First-principles data

Compound, Space group, System, Method, Remark, Volume per atom [Å^3/atom], measured
perovskite KTaO₃, -, -, PET-OMat-S (machine-learned potential), -, 13.1, "volume = 12.69 Å³/atom (298 K, diffraction)"
Fr₄Br₃I, Cmmm, -, r²SCAN+SOC, -, 54.5, -
Rb₂Na₂HfTe₄, C222, -, rev-vdW-DF2, -, 41.2, -
CdInAsS, R3m, -, DFT-HSE06, -, 27.1, -
MoP, P-6m2, +1.5% biaxial strain in the (0001) plane, OFR2, -, 14.6, unstrained MoP (P-6m2): volume = 14.35 Å³/atom (diffraction)
ZnInAlS4, I-4, -, PET-OMat-S (machine-learned potential), -, 23.3, -
Ta3NbSb4O4, P1, -, WC, -, 17.6, -
ZrTaAlC, P6₃mc, -, DFT-PBEsol, -, 15.4, -
SrAg₂, C2/m, -, SevenNet-l3i5 (machine-learned potential), -, 26.6, SrAg2 (Imma): volume = 25.57 Å³/atom (diffraction)
MgHgTe₂, P4̄m2, +0.5% biaxial strain in the (001) plane, DFT-HSE06, -, 34.6, -
KNaLi₂Be₄Sb₃P, Cm, -, DFT-r2SCAN, doubtful: this method may have relaxed the cell to another structure than the given one, 20.1, -
Sc₂Te, I4/mmm, -, rMS-RPBEl, -, 23.1, -
InSnTe₃, P3̄1m, -, optB88-vdW, -, 35.3, -
LiYSe2, P-3m1, -, BLYP, -, 24.9, -
Sr₂Cr₃As₂O₂, I4̄m2, -1% biaxial strain in the (001) plane, DFT-PBEsol, -, 15.9, -
Ga3BNSb3, Amm2, -, PET-OMAD-S (machine-learned potential), -, 20.8, -